{"compound": "GeZr₃O₈", "space_group": "C222", "method": "DFT-PBE", "remark": "doubtful", "hole effective mass m_h* harmonically averaged over directions [m_e]": 4.665}
{"compound": "RbAlO2", "space_group": "Fd-3m", "system": "on the lattice of CsAlO2", "method": "WC", "VRH Poisson's ratio": 0.297, "longitudinal sound velocity v_l (polycrystalline) [km s⁻¹]": 6.228, "aggregate shear-wave velocity V_S [km s⁻¹]": 3.348, "Debye temperature from elastic constants [K]": 435.0}
{"compound": "chalcopyrite silver aluminum selenide", "space_group": "I-42d", "method": "DFT (LDA)", "computed energy gap [eV]": 0.87, "measured": "band gap 2.55 eV (chalcopyrite)"}
{"compound": "ordered Ge₀.₅Si₀.₅O₂", "space_group": "C2", "system": "ε_biax = -1.6% in the (001) plane", "method": "DFT (LDA)", "cell parameter a [Å]": 4.814, "b [Å]": 8.730, "c lattice constant [Å]": 8.300, "density [g cm⁻³]": 3.137, "avg. NN distance r_NN [Å]": 1.641, "min. Si–1NN distance [Å]": 1.603}
{"compound": "Ti2PdAu", "space_group": "Pmm2", "system": "-0.75% uniaxial strain along [001]", "method": "DFT-PBEsol", "DOS within ~0.2 eV of E_F [states/eV per atom]": 1.135, "average Fermi velocity [10⁵ m/s]": 2.646, "ΔE vs. the undeformed cell [meV/atom]": 0.572, "σ_uniaxial (tensile > 0) [GPa]": -1.603}
{"compound": "V₃Ti₃Al₂C₄", "space_group": "P3m1", "method": "WC", "DOS within ~0.4 eV of E_F [states/eV per atom]": 0.445}
{"compound": "SnGe2S3", "space_group": "P3m1", "method": "DFT-PBE", "electron band mass [m_e]": 0.20}
{"compound": "NaBiTi2O6", "space_group": "P4/mmm", "method": "DFT (LDA)", "electron band mass [m_e]": 0.67}
{"compound": "Fe₆PtNi", "space_group": "P4/mmm", "system": "under uniaxial strain of -0.5% in the [100] direction", "method": "DFT-PBEsol", "DOS within ~0.2 eV of E_F [states/eV per atom]": 1.005, "near-E_F spin polarization [%]": -53.69, "largest atomic spin magnetic moment [Bohr magnetons]": 2.676, "ΔE vs. the undeformed cell [meV/atom]": -0.007, "σ_uniaxial (tensile > 0) [GPa]": -0.289}
{"compound": "Ti₂ZrMoSi₄", "space_group": "Pm", "method": "WC", "DOS within ~0.2 eV of E_F [states/eV per atom]": 0.573}
{"compound": "cubic strontium titanate", "space_group": "Pm-3m", "method": "GW (G₀W₀@PBE)", "computed energy gap [eV]": 3.42, "measured": "band gap 3.2 eV (cubic perovskite)"}
{"compound": "rock-salt lead telluride", "system": "under uniaxial strain of +1% in the [001] direction", "method": "PET-MAD-S 1.6 (machine-learned potential)", "remark": "without LO-TO splitting", "highest Γ-point phonon frequency [cm⁻¹]": 35, "measured": "unstrained PbTe (Fm-3m): highest zone-centre phonon 31.7 cm⁻¹ (a transverse optical mode, at 300 K)"}
{"compound": "LiCaAlP₂", "space_group": "Pmmm", "system": "ε_biax = -2.25% in the (001) plane", "method": "DFT-PBE", "V/N [A^3/atom]": 23.7}
{"compound": "Ag₂GaVTe₄", "space_group": "I-4", "system": "under uniaxial strain of +1% in the [001] direction", "method": "DFT (LDA)", "mean transverse normal strain [%]": -0.425}
{"compound": "AgCoAs2O7", "space_group": "P21", "method": "PBE+U", "enthalpy of formation [eV atom⁻¹]": -1.37}
{"compound": "Ga₃Al₂InN₃P₃", "space_group": "P31m", "system": "ε_biax = +3% in the (11-20) plane", "method": "PET-MAD-S 1.6 (machine-learned potential)", "ΔE vs. the undeformed cell [meV/atom]": 20.63, "direction-averaged in-plane stress σ_ip (positive for tension) [GPa]": 6.626}